DFT results

1. Ta4AuC2P (space group P-6m2): r²SCAN Ta–C nearest-neighbor distance 2.17 angstrom, Ta–P nearest-neighbor distance 2.54 angstrom, Ta–Au nearest-neighbor distance 2.88 angstrom
2. CsCl-type ScRh: r²SCAN C11 252 GPa, C12 101 GPa, C44 58.7 GPa
3. Sc4Pt3Ga (space group R-3m): r²SCAN Sc–Pt nearest-neighbor distance 2.77 angstrom, Sc–Ga nearest-neighbor distance 2.88 angstrom
4. CsTlNiF6 (space group Imma): r²SCAN+U electron effective mass m* 0.87 mₑ
5. SrNi2In9 (space group P6/mmm): r²SCAN spectral extent of optical hyperbolicity 0.00 eV, absorptive part ε2 of the interband dielectric function averaged from 800 to 2500 nm 62
6. CeHf2MoO8 (space group Cmmm): r²SCAN+U shifted to the HSE06 gap n (E ∥ a, λ = 589 nm) 2.53, refractive index along the b axis at 589 nm 2.38, nc(589 nm) 4.93
7. Ba3Ga2Ge4 (space group C2/m): r²SCAN volume 28 Å3/atom
8. Ba2Ni2In (space group R-3m): r²SCAN+rVV10 (remark: elastically unstable) crystal density 5.35 g/cc
9. alpha-Bi2O3 (space group P2_1/c): r²SCAN pressure coefficient of the band gap dE_g/dP -59.1 meV/GPa, calculated slope of Eg versus the natural logarithm of volume 2.93 eV, calculated logarithmic volume derivative of the minimum direct bandgap 2.23 eV, B 49.5 GPa; vs experiment: bulk modulus = 85.4 GPa (alpha, monoclinic, powder, 300 K, high-pressure synchrotron XRD)
10. Ca4TeSe3 (space group P2/c): r²SCAN+rVV10 principal component of the electric field gradient at the tellurium site 1.59 ×10²¹ V/m², Te-site field-gradient asymmetry parameter 0.74
11. TaBTe (space group R-3m): r²SCAN+rVV10 density of states at the Fermi level with spin-orbit coupling 0.15 per eV per atom
12. VNiP2 (space group Pnma): r²SCAN absolute value of the nuclear quadrupole coupling constant of nickel 9.63 MHz, frequency of the uppermost Ni NQR line 5.11 MHz
13. La4Y3Mg (space group P4/mmm): r²SCAN total magnetic moment per atom 0.2 μB/atom
14. ZrTa14Nb (space group Cmmm): r²SCAN volume-specific absorption cross-section σ_abs/V of a small sphere in H₂O (400–700 nm) 20 μm²/μm³, volume-specific absorption cross-section σ_abs/V of a small sphere in H₂O (700–1350 nm) 3.2 μm²/μm³
15. TiTa5Sn2 (space group P-4m2): r²SCAN density of states at the Fermi level with spin-orbit coupling 1.13 per eV per atom
16. Y5Ge2Sb (space group I4/mcm): r²SCAN calculated VBM–CBM gap 0.0 eV
17. RbTl2InCl6 (space group R-3): r²SCAN+rVV10 electron effective mass m* 5.10 mₑ
18. YZn4 (space group I4/mmm): r²SCAN spectral extent of optical hyperbolicity 0.00 eV, absorptive part ε2 of the interband dielectric function averaged from 800 to 2500 nm 31
19. MnFe3O5 (space group Cmcm): r²SCAN+U principal component of the electric field gradient at the manganese site 5.35 ×10²¹ V/m², Mn-site field-gradient asymmetry parameter 0.39, absolute value of the nuclear quadrupole coupling constant of manganese 42.7 MHz, frequency of the uppermost Mn NQR line 12.4 MHz
20. Ca2Ag4Al5 (space group Immm): r²SCAN Ag–Al nearest-neighbor distance 2.66 angstrom, Ca–Ag nearest-neighbor distance 3.10 angstrom
21. ZnIn2SnSb4 (space group I-42m), 121Sb Mössbauer spectroscopy: r²SCAN+rVV10 δIS (Sb, rel. to InSb) 0.24 mm/s, signed quadrupole coupling constant (QCC) of Sb -8.16 mm/s, principal component of the electric field gradient at the antimony site 18.6 ×10²¹ V/m², Sb-site field-gradient asymmetry parameter 0.53
22. BiInAl2S6 (space group C2/c): r²SCAN Al–S nearest-neighbor distance 2.25 angstrom, In–S nearest-neighbor distance 2.56 angstrom, Bi–S nearest-neighbor distance 2.70 angstrom
23. FrMnVF6 (space group Imma): r²SCAN+U ΔEf -3.1 eV atom⁻¹
24. TlGaPaCl6 (space group P-31c): r²SCAN+rVV10 6s orbital population per Tl atom (occupied states) 2.0, Tl 6s-band center vs. VBM (occupied states) -5.04 eV, 6p orbital population per Tl atom (occupied states) 0.7, 4s orbital population per Ga atom (occupied states) 2.0, Ga 4s-band center vs. VBM (occupied states) -3.96 eV, 4p orbital population per Ga atom (occupied states) 0.8